Simulation summary

## Ti6Ga2P (P-62m, no. 189)
r²SCAN results
volume per atom: 16 Å³/atom

## Ru3AlNi2 (P3m1, no. 156)
r²SCAN results
volume per atom: 13 Å³/atom

## TaNb2TiC4 (P3m1)
r²SCAN results
theoretical density: 7.572 g/cm3
average nearest-neighbor distance: 2.107 Å
a-axis lattice constant: 3.649 Å
c-axis lattice parameter: 8.801 Å
mean distance between the titanium site and the 4 closest atoms: 2.114 Å

## γ-GaSe (R3m)
ωB97X results
calculated smallest valence-to-conduction band gap at the same k-point: 5.969 eV
experiment: band gap = 2.0 eV

## YAuAgMg (F-43m)
PET-OMat-S (machine-learned potential) results
volume per atom: 21 Å³/atom

## ferroelectric LiNbO3, biaxially strained by +0.5% in the (0001) plane
r²SCAN results
out-of-plane strain normal to (0001): -0.282 %

## MgZnAl4O8 (R3m)
r²SCAN results
calculated bandgap energy: 4.7 eV

## Sn2GeSi (R3m, no. 160)
MS1 results
mean density of states in a window of roughly ±0.2 eV centred on E_F: 0.079 states/eV per atom

## La3In2 (Immm), -3.6% biaxial strain in the (010) plane, other dimensions held
r²SCAN results
mean density of states in a window of roughly ±0.2 eV centred on E_F: 0.688 states/eV per atom
energy relative to the unstrained structure: 26.29 meV per atom
⟨σ_∥⟩ (tension positive): -3.961 GPa

## Ge3Si6C (R3m, no. 160)
PBEsol results
mean density of states in a window of roughly ±0.2 eV centred on E_F: 0.100 states/eV per atom

## SiC (C2/m), -2.4% uniaxial strain along [100]
PET-OMat-S (machine-learned potential) results
energy relative to the unstrained structure: 7.328 meV per atom
uniaxial stress (tension positive): -8.752 GPa

## NiAuTe (P4/nmm, no. 129)
HISS results
remark: without LO-TO splitting
top zone-centre optical mode: 187 cm^-1

## Sr3AsCl3 (Pm-3m)
HSE06 results
calculated smallest valence-to-conduction band gap at the same k-point: 2.456 eV

## PtNi3O6 (R3, no. 146), biaxially strained by +1% in the (0001) plane
r²SCAN results
lowest optical-branch frequency at the BZ center (negative for an imaginary mode): 180.2 cm^-1

## CSi3Ge4 (R3m, no. 160)
PET-MAD-S 1.6 (machine-learned potential) results
formation enthalpy: 0.3 eV atom⁻¹

## MoRh2 (P63/mmc)
LDA results
mean density of states in a window of roughly ±0.2 eV centred on E_F: 0.999 states/eV per atom

## CsTlBa2Br6 (R3, no. 146)
r²SCAN results
volume per atom: 45 Å³/atom

## VMoGe4 (Cmmm, no. 65)
PBEsol results
intrinsic resistivity at 300 K: 19 micro-ohm cm

## Zn2C (P63/mmc, no. 194), using the Al2C cell parameters
PBEsol results
remark: without LO-TO splitting
top zone-centre optical mode: 485 cm^-1

## Ba6S5Te (C2/m, no. 12)
TASK results
remark: doubtful
conduction-band effective mass: 0.45 m_e

## theta-Al2O3 (C2/m, no. 12), ε_biax = +2% in the (001) plane, all other strains zero
PBEsol results
energy relative to the unstrained structure: 10.25 meV per atom
⟨σ_∥⟩ (tension positive): 8.432 GPa

## GaAl3N4 (Amm2, no. 38)
evGW0@PBEsol results
calculated bandgap energy: 4.6 eV
experiment: Al0.75Ga0.25N (alloy, wurtzite, P63mc): band gap = 5.25 eV (film, 300 K, deep-UV photoluminescence)

## Hg2Zn2Se3S (C2, no. 5)
PET-OMAD-S (machine-learned potential) results
compression modulus: 58 GPa

## Li2MgCdN2 (R3m), on the lattice of Li2MgZnN2
PBEsol results
lowest optical-branch frequency at the BZ center (negative for an imaginary mode): 172.0 cm^-1

## Ca2Ga3Al (Cm, no. 8)
AM05 results
mean density of states in a window of roughly ±0.2 eV centred on E_F: 0.351 states/eV per atom

## BaNi3Ga2 (P6/mmm, no. 191)
PBEsol results
formation enthalpy: -0.3 eV atom⁻¹

## MnHgCl2 (C2/m, no. 12), biaxially strained by +2.4% in the (010) plane
HSE06 results
remark: doubtful: it relaxed to a cell whose proportions differ from the given one's by over 8%
calculated bandgap energy: 2.7 eV

## TiSn3C4 (P3m1, no. 156)
r²SCAN results
remark: doubtful
direction-averaged lattice contribution to the thermal conductivity at 300 K: 84.37 W/m-K
lattice contribution to the c-axis thermal conductivity at 300 K: 49.64 W/m-K
average lattice thermal conductivity of the isotopically pure crystal at 300 K: 116.6 W/m-K

## ZnWO4 (P2/c), -1.2% uniaxial strain along [001]
r²SCAN+D3(BJ) results
direction-averaged optical dielectric constant: 4.879
zero-frequency electronic refractive index (directional average): 2.209
experiment: unstrained ZnWO4 (P2/c): refractive index = 2.19 (single crystal, at 633 nm)

## CsLuCdBr6 (P312, no. 149)
mBEEF results
conduction-band effective mass: 0.72 m_e

## Na2HOBr (P21/m)
PBEsol results
remark: doubtful
hole effective mass (harmonic mean over directions): 0.893 m_e

## Pb5SnS4Se2 (P-3m1)
PBEsol results
formation enthalpy: -0.5 eV atom⁻¹